DFT results

We ran SevenNet-l3i5 (machine-learned potential) on orthorhombic Hg₃Mg₂S₄Se (Imm2) and found that its mean atomic volume is 21.1 A^3/atom.
When the (010) face of orthorhombic Ni₅Si (nickel silicide) (Pmmn) (10.9 Å film) is calculated with WC (remark: doubtful: it includes the strain energy of another functional's geometry), the γ_surf is 2.89 J/m2.
We ran GGA-PBEsol on a neutral Au antisite on the Sb site in hexagonal Ti₄AuC₂Sb (P6̄m2) (32-atom cell) and found that its mean density of states in a window of roughly ±0.4 eV centred on E_F is 0.614 states/eV per atom.
We ran r2SCANh on Hf at the Zr position in orthorhombic ZrW₂O₈ (zirconium tungsten oxide) (Pmn2₁) (1 in 4) and found that its computed largest E_g near the Fermi energy is 4.818 eV and its computed electronic gap between occupied and empty levels is 4.818 eV. Experiment gives undoped ZrW2O8 (P213) a band gap of 4.0 eV.
We ran TASK on RhPtCu2 (P4/mmm) and found that its mean density of states in a window of roughly ±0.4 eV centred on E_F is 1.263 states/eV per atom.
When the (010) surface of Ca6AgGa5 (Cmmm) (15.3 Å film) is calculated with HSEsol (remark: doubtful: it includes the strain energy of another functional's geometry), the γ_surf is 0.77 J/m2.
We ran vdW-DF2 on WSO2 (Cmmm) (remark: doubtful: it includes the strain energy of another functional's geometry) and found that its alloy formation enthalpy from the P6/mmm parent compounds WO₃ and WS₃ is 188.3 meV/atom.
We ran r²SCAN on Bi at the Nb position in monoclinic NbSe₄ (niobium selenide) (C2/c) (1 in 6) and found that its mean density of states in a window of roughly ±0.4 eV centred on E_F is 0.237 states/eV per atom.
When a neutral vacant Hf site (6-fold site) in tetragonal ScHf₅Si₄ (scandium hafnium silicide) (P4/m) (40-atom cell, from the pure elements) is calculated with r2SCAN+SOC (remark: doubtful: it includes the strain energy of another functional's geometry), the defect formation enthalpy ΔH_f is 3.78 eV.
We ran r²SCAN on monoclinic intermetallic Ag₂Al(001) (C2/c) (11.5 Å film) and found that its γ_surf is 0.88 J/m2.
We ran HSE on a neutral P-on-As antisite in InAl3P3As (Pmm2) (64-atom cell, from the pure elements) (remark: doubtful: it includes the strain energy of another functional's geometry) and found that its defect formation enthalpy ΔH_f is -0.20 eV.
We ran LDA on cubic intermetallic BaCaAu₂ (Fm3̄m) and found that its mean atomic volume is 25.7 A^3/atom.
We ran r²SCAN on Cr substituting for Hg in Cu2HgSiS4 (Pmn21) (1 in 4) and found that its computed largest E_g near the Fermi energy is 0.295 eV and its computed electronic gap between occupied and empty levels is 0.292 eV.
We ran HISS on the (001) face of orthorhombic ZrNiSi₂ (zirconium nickel silicide) (Cmcm) (7.6 Å film) and found that its work function is 4.35 eV.
We ran HSE on monoclinic intermetallic FeRu₅Sn₆ (C2/m) and found that its mean density of states in a window of roughly ±0.4 eV centred on E_F is 0.365 states/eV per atom, its near-E_F spin polarization is -35.48 % and its max. atomic spin moment m_s is 3.170 Bohr magnetons.
We ran GGA-PBEsol on a slab model of the (112̄0) surface of BaTiF₆ (barium titanium fluoride) (about 7 Å thick, with Cl for the outermost F) and found that its ionisation energy is 7.98 eV.